Computed values

tetragonal AgZn3Zr4 in P4/mmm; HSE06 hybrid DFT; computed band gap: 0.0 eV
trigonal As2B2GaN in P3m1; HSE06 hybrid DFT; computed band gap: 0.9 eV
Li2CdSnBr6 in R3; evGW0@r2SCAN; computed band gap: 4.2 eV
orthorhombic ordered Si0.5Ge0.5 in Pmm2; HISS; computed band gap: 1.3 eV [measured: Si0.5Ge0.5 (alloy, amorphous): optical gap = 1.45 eV (film, hydrogenated a-Si,Ge:H, about 50 at.% Ge, glow discharge, Tauc plot)]
monoclinic BrCa2Cl2O2 in C2/m; HSE06 hybrid DFT; computed band gap: 0.0 eV
orthorhombic Cd2MgTe3 in Cmc21, uniaxially strained by -1.5% along [001]; DSH; computed band gap: 2.6 eV
hexagonal HfMgZn4 in P6/mmm; HSE06 hybrid DFT; computed band gap: 0.0 eV
tetragonal Br2FrNa2ORb in I4mm; r2SCAN meta-GGA; computed band gap: 1.8 eV
tetragonal CsO2RbZn in I4mm; DFT-LDA; computed band gap: 1.9 eV
Ag2NiSn in P4/mmm, on the lattice of Cu2NiSn; MS-B86bl; computed band gap: 0.0 eV
rhombohedral MnTa2V3 in R-3m; r2SCAN+rVV10; computed band gap: 0.0 eV
A15 AuV3, biaxially strained by +1.6% in the (110) plane; HSE06 hybrid DFT; computed band gap: 0.0 eV [measured: unstrained AuV3 (A15, Pm-3n): band gap = 0 eV (a metal, no gap)]
orthorhombic Ir2O8TaV in Immm; HISS; computed band gap: 0.0 eV
monoclinic Ba2Cu3O6Sr in C2/m, biaxially strained by +1.6% in the (100) plane; HSE06 hybrid DFT; computed band gap: 0.0 eV
orthorhombic OSeSi in I212121; DD-PBE0; computed band gap: 4.3 eV
tetragonal Ge2Lu2NbTi in P-4m2; HISS; computed band gap: 0.0 eV
hexagonal MnPd5 in P-62m, applied [1-100]–[11-20] shear of +4.5%; HSE06 hybrid DFT (remark: not the ground state); computed band gap: 0.0 eV
tetragonal Pd5SeZn in P4/mmm; HSE06 hybrid DFT; computed band gap: 0.0 eV
orthorhombic Al4Ga3InLa2 in Amm2, uniaxially strained by +0.8% along [001]; r2SCAN meta-GGA; computed band gap: 0.0 eV
tetragonal AlCuNi2 in P4/mmm; HSE03; computed band gap: 0.0 eV
triclinic MoTaW4 in P-1; DFT (PBEsol); computed band gap: 0.0 eV
Ga6AlAsSb6 in Imm2, +0.5% uniaxial strain along [100]; HISS+SOC; computed band gap: 1.2 eV
cubic CaTe in Pm-3m, at 1.5 gigapascals; QSGW; computed band gap: 0.8 eV [measured: CaTe (Fm-3m) at ambient pressure: optical gap = 4.1 eV]
rhombohedral Au3RbSi in R3m, biaxially strained by +1% in the (11-20) plane; LDA (VWN); computed band gap: 0.0 eV